compound & space group & system & experimental value & method & remark & result \\
\hline
LaHfSbO$_{6}$ & P312 & -1% biaxial strain in the (11-20) plane & - & PBEsol0 & - & energy at which optical absorption first reaches 10 per micrometre 6.671 eV; R(589 nm) 9.048 %; index of refraction at 589 nm 1.860; k (589 nm) 0.000; index of refraction at 193 nm 2.315; k (193 nm) 0.050 \\
Ba$_{2}$CrNbO$_{6}$ & Fm-3m & -1.6% uniaxial strain along [111] & - & PET-OMat-S (machine-learned potential) & not the ground state & strain energy E$_{s}$ 2.700 meV per atom; uniaxial stress (+ tensile, − compressive) -4.000 GPa \\
Ta2Co & I4/mcm & +1.6% uniaxial strain along [001], other dimensions held & - & r²SCAN & - & strain energy E$_{s}$ 4.885 meV per atom; uniaxial stress (+ tensile, − compressive) 6.152 GPa \\
AuSn & P2$_{1}$/m & - & AuSn (P63/mmc): formation enthalpy = -30.5 kJ/mol (at 273 K, by metal solution calorimetry) & HSE06 & doubtful: it includes the strain energy of another functional's geometry & E$_{f}$ -0.10 eV/atom \\
ScCr$_{2}$Ge$_{2}$ & I4/mmm & -0.5% biaxial strain in the (001) plane & - & PBEsol & - & near-Fermi-level density of states (DOS, window half-width ≈ 0.2 eV) 0.505 states/eV per atom; maximum local spin moment 1.845 μ_B; strain energy E$_{s}$ 0.496 meV per atom; direction-averaged in-plane stress σ$_{ip}$ (positive for tension) -0.940 GPa \\
HNiS$_{2}$ & Pmn2$_{1}$ & on the lattice of HRhS2 & - & PBEsol+DMFT & - & largest long-lived d-shell local moment in the paramagnetic state 0.169 μ_B; largest instantaneous d-shell moment m$_{inst}$ 1.120 μ_B; quasiparticle mass renormalisation 1.263 \\
Ca2AlNbO6 & Fm-3m & - & - & BEEF-vdW & - & E$_{f}$ -3.04 eV/atom \\
BiVCl$_{6}$ & R-3 & - & - & r²SCAN & - & maximum local spin moment 1.860 μ_B \\